Simulation summary

1. Fe3Co4Ni2Ge3 (space group P-3m1): LDA total magnetic moment per atom 1.09 μB/atom
2. Zn2SO (space group Cm, no. 8), strained +3% in shear between [001] and [100]: MACE-MPA-0 (machine-learned potential) strain energy 1.280 meV/atom, stress in shear 0.857 GPa
3. gallium nitride (GaN) (space group P-6m2, no. 187): r²SCAN+D3(BJ) (remark: doubtful: it includes the strain energy of another functional's geometry) formation energy 0.29 eV per atom [expt.: GaN (P63mc): formation enthalpy = -160 kJ/mol]
4. In2Al3P3As2 (space group R3m, no. 160), biaxially strained by +0.8% in the (0001) plane: GGA-PBEsol directionally averaged hole effective mass (harmonic mean) 0.226 m0, strain energy 1.392 meV/atom, average in-plane stress (σxx + σyy)/2 (tensile > 0) 1.205 GPa
5. 15R-silicon carbide, biaxially strained by +1.5% in the (0001) plane: mBJ calculated Eg^dir 4.210 eV [expt.: unstrained SiC (cubic, F-43m): smallest direct gap = 6.0 eV (300 K)]
6. In2Ga3Sb5 (space group I-4m2, no. 119), biaxially strained by +1.6% in the (001) plane: GGA-PBEsol a-axis lattice constant 4.506 Å, lattice constant c 30.83 Å, ρ_calc 5.558 g/cm³, average nearest-neighbor distance ⟨dNN⟩ 2.718 Å, distance from antimony to the closest atom in its first coordination shell 2.682 Å, maximum first-shell Sb–neighbour separation r_max 2.804 Å
7. Zn2CdGa2GeO8 (space group Cm, no. 8), under uniaxial strain of -1.5% in the [010] direction: GGA-PBE strain energy 1.304 meV/atom, uniaxial stress (tension positive) -2.226 GPa
8. CsCl-type LuHg (space group Pm-3m, no. 221): r²SCAN V/N 23.8 Å^3/atom [expt.: volume = 23.46 Å³/atom (diffraction)]
9. SnGeS2 (space group Pmc2_1, no. 26): rVV10 V/N 24.0 Å^3/atom
10. Ga8Te3Se3S2 (space group P3m1): MACE-MPA-0+D3(BJ) (machine-learned potential) GH 18.93 GPa, Young's modulus (Voigt–Reuss–Hill average) 47.64 GPa, elastic stiffness c11 72.43 GPa, elastic stiffness c12 22.39 GPa, elastic stiffness c13 15.95 GPa, elastic stiffness c33 49.06 GPa
11. S (space group P3121), +0.75% biaxial strain in the (0001) plane: PBE+D3(BJ) V/N 24.2 Å^3/atom [expt.: unstrained S (Fddd): volume = 25.52 Å³/atom (diffraction)]
12. ZrSSe (space group P3m1): LDA V/N 22.2 Å^3/atom
13. LaBiAl2O6 (space group P4_2/mcm, no. 132), under uniaxial strain of +0.5% in the [100] direction: GGA-PBEsol strain energy 0.204 meV/atom, uniaxial stress (tension positive) 1.508 GPa
14. HfSSe, 2D form, strained -0.5% along both in-plane axes: PET-MAD-S 1.6 (machine-learned potential) strain energy 0.554 meV/atom, mean in-plane 2D stress (positive = tensile) -0.451 N/m
15. Ga2Al2SbAs3 (space group Fmm2, no. 42), strained +3.6% in shear between [001] and [010]: HSE06@PBE calculated energy gap 1.09 eV
16. Ga2BiBr (space group P-6m2, no. 187): rev-vdW-DF2 V/N 31.2 Å^3/atom
17. B3 zinc oxide, biaxially strained by +1.5% in the (111) plane: PET-OMat-S (machine-learned potential) (remark: without LO-TO splitting) top zone-centre optical mode 351 cm^-1 [expt.: unstrained ZnO (P63mc): highest zone-centre phonon = 551.7 cm⁻¹ (single crystal, 10 K, inelastic neutron scattering)]
18. BeCd3S2Se2 (space group P3m1, no. 156): r²SCAN (remark: doubtful: it includes the strain energy of another functional's geometry) formation energy -0.78 eV per atom
19. Pb2SiC (space group Cm, no. 8): r²SCAN V/N 21.8 Å^3/atom
20. CSi5N8 (space group I-4), -0.5% uniaxial strain along [001]: PET-OMat-S (machine-learned potential) V/N 9.0 Å^3/atom
21. MoWSe4 (space group P-3m1, no. 164), ε = +2.4% along [11-20], all other strain components zero: PBE+D3(BJ) calculated energy gap 0.75 eV [expt.: Mo0.5W0.5Se2 (monolayer, P63/mmc): optical gap = 1.65 eV (monolayer, 12 K, photoluminescence)]
22. MgCdZn2O4 (space group P3m1, no. 156): r²SCAN CBM effective mass 0.21 m0
23. In2AlN3 (space group C2/m, no. 12): PET-OMat-S (machine-learned potential) V/N 11.7 Å^3/atom
24. GaAlNAs (space group Pmm2): LDA V/N 15.7 Å^3/atom
25. Ni3Al4 (space group C2/m, no. 12): SevenNet-l3i5 (machine-learned potential) lowest zone-centre optic mode frequency (negative when imaginary) 118.3 cm^-1
26. Mg2ReB6 (space group P6/mmm, no. 191): PET-OMat-S (machine-learned potential) (remark: without LO-TO splitting) top zone-centre optical mode 819 cm^-1
27. M'-LuTaO4 (space group P2/c), +1% biaxial strain in the (001) plane: GGA-PBEsol a-axis lattice constant 5.107 Å, lattice parameter b 5.440 Å, lattice constant c 5.197 Å, ρ_calc 9.717 g/cm³, average nearest-neighbor distance ⟨dNN⟩ 1.974 Å, distance from lutetium to the closest atom in its first coordination shell 2.230 Å [expt.: LuTaO4 (M'-type fergusonite, P2/a, P2/c): a = 5.237, b = 5.424, c = 5.058 Å (ceramic, P2/a setting, powder XRD, on the paper's own axes); unstrained LuTaO4 (phase not stated): density = 9.75 g/cm³]
28. InGaSe2, 2D form, strained +0.75% along both in-plane axes: MACE-MPA-0 (machine-learned potential) (remark: without LO-TO splitting) top zone-centre optical mode 246 cm^-1
29. K2NaScF6 (space group P4/mmm, no. 123), P4/mmm atomic arrangement with 33% mixed pairs: AM05 total energy with respect to the Fm-3m-ordered phase 91.06 meV/atom
30. ScLuO3 (space group P-3m1, no. 164): MACE-MPA-0 (machine-learned potential) formation energy -3.66 eV per atom
31. pyrite-type CdSe2 (space group Pa-3), +2% biaxial strain in the (001) plane: GGA-PBEsol ρ_calc 6.103 g/cm³, average nearest-neighbor distance ⟨dNN⟩ 2.507 Å, distance from selenium to the closest atom in its first coordination shell 2.384 Å, maximum first-shell Se–neighbour separation r_max 2.384 Å, εzz (z normal to the (001) plane) -2.185 %
32. rutile TiO2 (space group P42/mnm), +1.8% shear strain between [110] and [001]: GFN1-xTB (tight binding) lowest zone-centre optic mode frequency (negative when imaginary) -177.7 cm^-1